In the lab, Ga0.5In0.5As (alloy) shows a band gap of 0.8 eV (polycrystal, 100 K, direct, n = 5e16 to 2.5e18 cm-3, photoconductivity). We ran M06-SX on InGaAs2 (P3m1, trigonal) (keeping the InGaSb2 lattice) and found that its calculated band gap is 0.00 eV.
We ran DFT (r2SCAN) on SnGe3 (Pmn21) and found that its lattice constant a is 4.152 Å, its lattice constant b is 6.875 Å, its lattice constant c is 7.208 Å, its density is 5.433 g/cm³, its mean distance to the nearest neighbour is 2.499 Å and its mean distance from Ge to its 4 nearest neighbours is 2.532 Å.
When PtPd2In (P4/mmm, tetragonal) is calculated with DFT (r2SCAN), the formation energy is -0.46 eV per atom.
When ZnAlPSe (R3m, rhombohedral) is calculated with PET-OMat-S (machine-learned potential), the shear modulus (Hill average) is 37.56 GPa, the Young's modulus (Hill average) is 95.19 GPa, the elastic constant C11 is 124.7 GPa, the elastic constant C12 is 42.89 GPa, the elastic constant C13 is 35.36 GPa and the elastic constant C33 is 136.5 GPa.
When CoPt4Ni (P4/mmm, tetragonal) is calculated with DFT (r2SCAN), the net magnetic moment is 0.72 μB per atom.
When unstrained BaSi2 (P-3m1) is measured, the volume is 25.20 Å³/atom (diffraction). We ran DFT (LDA) on cubic barium silicide (biaxially strained by +1% in the (111) plane) and found that its volume is 24.4 Å³ per atom.
We ran DFT (PBEsol) on HfNbV2N4 (P3m1, trigonal) and found that its volume is 9.7 Å³ per atom.
We ran DFT (PBEsol) on BaHCl2 (P2/m) (remark: doubtful) and found that its hole mass (harmonic mean over directions) is 1.283 m_e.
We ran hybrid DFT (HSE06) on strontium dioxide (Cmcm, orthorhombic) and found that its lowest optical phonon at the zone centre (negative if imaginary) is 100.7 cm⁻¹.
We ran DFT (PBEsol) on HfSe (P6_3/mmc, hexagonal) and found that its density is 11.46 g/cm³, its mean distance to the nearest neighbour is 2.702 Å, its lattice constant a is 3.414 Å, its lattice constant c is 7.396 Å and its mean distance from the Hf site to its 6 nearest neighbours is 2.702 Å.
When Mg6Tl2N (Fm-3m, cubic) is calculated with r2SCAN+D3(BJ), the density of states within about 0.4 eV of the Fermi level is 0.366 states/eV per atom.
Experimentally, unstrained TeO2 (P41212) has a volume of 14.70 Å³/atom (diffraction). When α-tellurium(IV) oxide (P4_12_12, tetragonal) (under uniaxial strain of -1.2% in the [100] direction) is calculated with MACE-MPA-0 (machine-learned potential), the volume is 16.1 Å³ per atom.
When half-Heusler CuMgBi (F-43m) (at 3 GPa) is calculated with DFT (r2SCAN), the density of states within about 0.2 eV of the Fermi level is 0.143 states/eV per atom.
In experiments on ZrC (Fm-3m), the volume is 12.98 Å³/atom (298 K, diffraction). When rock-salt ZrC (Fm-3m) is calculated with MACE-MPA-0 (machine-learned potential), the volume is 13.2 Å³ per atom.
When CaSnSe2 (P4/mmm) is calculated with hybrid DFT (HSE06) (remark: doubtful), the energy of mixing from SnSe and CaSe in the Fm-3m structure is 0.959 meV/atom.
When Al3N2As (P3m1, trigonal) is calculated with DFT (PBEsol), the density is 3.780 g/cm³, the mean distance to the nearest neighbour is 2.071 Å, the lattice constant a is 3.109 Å, the lattice constant c is 19.30 Å and the mean distance from the Al site to its first shell of neighbours is 2.088 Å.